Computed values

## Cu1 Li2 O8 W2 (space group P-1)
PBE+U results
largest local magnetic moment (spin contribution): 0.722 Bohr magnetons
lab value: ordered moment 0.65 μB (for Cu, at 1.5 K, by neutron diffraction, on a polycrystal)

## TaNbS2Te2 (space group P-6m2)
PBE+D3(BJ) results
DOS within ~0.4 eV of EF: 0.747 states/eV per atom

## (10-10) wurtzite zinc monosulfide surface (space group P6_3mc), 6.6 Å film
HSE06@PBE results
theoretical band gap: 3.58 eV
lab value: bulk ZnS (2H, P63mc): band gap 3.91 eV (2 K, gap at Gamma)

## cubic SrTiO3 (space group Pm-3m), Lu substituting for Sr, 25% Lu
PW91 results
theoretical widest band gap in the vicinity of the Fermi level: 2.162 eV
theoretical energy separation between the highest filled and lowest empty states: 0.000 eV
lab value: undoped SrTiO3 (perovskite, Pm-3m): band gap 3.25 eV (indirect)

## GaAlSb2 (space group R3m), neutral Ga-on-Sb antisite (next to 3 Al and 1 Ga), 28-atom cell, from the pure elements
rev-vdW-DF2 results
remark: doubtful: it includes the strain energy of another functional's geometry
formation energy: 1.62 eV

## L12 PdAu3 (space group Pm-3m)
DFT-r2SCAN results
DOS within ~0.4 eV of EF: 0.348 states/eV per atom

## HfSiO4 (hafnium(IV) silicate) (space group Cmmm), (0 1 0)-oriented surface, 6.5 Å film
DFT-PBEsol results
average distance from each atom to its closest neighbor: 1.825 Å
extent of the slab's atomic coordinates along the surface normal: 5.860 Å
minimum interatomic distance: 1.724 Å

## (10-11) Ge2 Sn1 surface (space group P-3m1), 3.4 Å film, hydrogen-capped
PBEsol+D3(BJ) results
ionization energy: 4.81 eV

## (10-10) Co1 Ni2 Si6 surface (space group P-3m1), 6.6 Å film
DFT-r2SCAN results
remark: doubtful: it includes the strain energy of another functional's geometry
surface formation energy: 1.81 J/m^2

## Se1 Ta1 Te1 (space group R3m), 2D sheet, 1 layer
DFT-PBEsol results
DOS within ~0.2 eV of EF: 0.947 states/eV per atom

## Al1 Ga1 In1 Lu1 O6 (space group Cm)
SevenNet-0 (machine-learned potential) results
bulk modulus: 108 GPa

## FeCo2Ni (space group I-4m2)
DFT-PBE results
DOS within ~0.4 eV of EF: 0.957 states/eV per atom
spin polarisation in the vicinity of the Fermi level: -44.25 %
largest local magnetic moment (spin contribution): 2.576 Bohr magnetons

## CsI3 (space group Pnma), (001) surface, 15.7 Å film
DFT-HSE06 results
ionization energy: 6.80 eV

## Au3 Pd5 (space group I4/mmm)
SevenNet-l3i5 (machine-learned potential) results
formation enthalpy: -0.07 eV per atom

## Ga3 In1 P2 Sb2 (space group Fmm2)
SevenNet-l3i5 (machine-learned potential) results
bulk modulus: 54 GPa

## (0 1 0) B2 Co1 Ni1 surface (space group Amm2), 4.3 Å film
DFT-PBE results
DOS within ~0.2 eV of EF: 0.616 states/eV per atom

## CsRb3H4 (space group Pm-3m)
DFT-r2SCAN results
harmonic mean of the directional hole effective masses: 0.863 m0
VRH shear modulus G: 7.98 GPa
Hill-averaged Young's modulus: 19.38 GPa
maximum phonon frequency at Γ (simulation cell): 604.6 cm^-1
E_mix (ref. RbH and CsH, both Fm-3m): 10.52 meV/atom
Voigt-Reuss-Hill Poisson ratio ν_VRH: 0.215

## (1 1 1) Cu2 Ni1 surface (space group Fm-3m), 15.9 Å film
SevenNet-l3i5 (machine-learned potential) results
surface formation energy: 1.07 J/m^2

## AlBN2 (space group R3m), (11-20) surface, 4.3 Å film
DFT-PBE results
surface formation energy: 1.57 J/m^2

## Hf1 Zn1 Zr1, (110)-cut slab, about 9 Å thick, with Cd for the outermost Zn
DFT-PBEsol results
DOS within ~0.2 eV of EF: 0.934 states/eV per atom

## parascandolaite (potassium trifluoromagnesate), silver incorporated on the potassium sublattice, 1 in 7
DFT (LDA) results
remark: doubtful: it includes the strain energy of another functional's geometry
substitution energy E_sub: 4.66 eV

## LaPd2Sb2 (space group P4/nmm), (100) surface, 9.4 Å film
DFT-PBE results
surface formation energy: 0.72 J/m^2

## PtGe2 (platinum digermanide) (space group Pnnm), under +1% of biaxial strain in the (100) plane
DFT-PBE results
DOS within ~0.4 eV of EF: 0.399 states/eV per atom

## ZnCd2Se2Te (space group P3m1), (11-20) surface, 4.4 Å film
DFT-r2SCAN results
average distance from each atom to its closest neighbor: 2.517 Å
extent of the slab's atomic coordinates along the surface normal: 2.623 Å
minimum interatomic distance: 2.394 Å

## Al5 As3 In1 P3 (space group P1)
MACE-MPA-0+D3(BJ) (machine-learned potential) results
VRH shear modulus G: 38.03 GPa
Hill-averaged Young's modulus: 100.2 GPa
maximum phonon frequency at Γ (simulation cell): 427.2 cm^-1
E_mix (ref. Al5InP6 and Al5InAs6, both Cm): -3.829 meV/atom

## (1 1 0) chalcopyrite cadmium tin diarsenide surface, 8.6 Å film
DFT-PBEsol results
surface formation energy: 0.54 J/m^2

## PtS2 (space group P-3m1)
optB88-vdW results
remark: doubtful: it relaxed to a cell whose proportions differ from the given one's by over 8%
formation enthalpy: -0.58 eV per atom
lab value: formation enthalpy -109 kJ/mol (trigonal)

## Al1 Cu2 In1 O4 (space group C2/m)
DFT-PBEsol results
remark: doubtful
static dielectric constant κ: 9.3

## Al1 As1 Ga2 P2 (space group P3m1), neutral phosphorus on the aluminum site, 24-atom cell, from the pure elements
DFT-r2SCAN results
remark: doubtful
formation energy: 3.20 eV

## (0 0 1) Rh3 Te4 surface (space group C2/m), 11.8 Å film
AM05 results
work function: 4.58 eV

## SrCaGe (space group Pnma)
DFT-HSE06 results
theoretical band gap: 0.84 eV

## Ba4 Cu2 O3 S3 (space group P1), neutral fluorine interstitial, 36-atom cell
DFT-PBE results
theoretical widest band gap in the vicinity of the Fermi level: 0.276 eV
theoretical energy separation between the highest filled and lowest empty states: 0.000 eV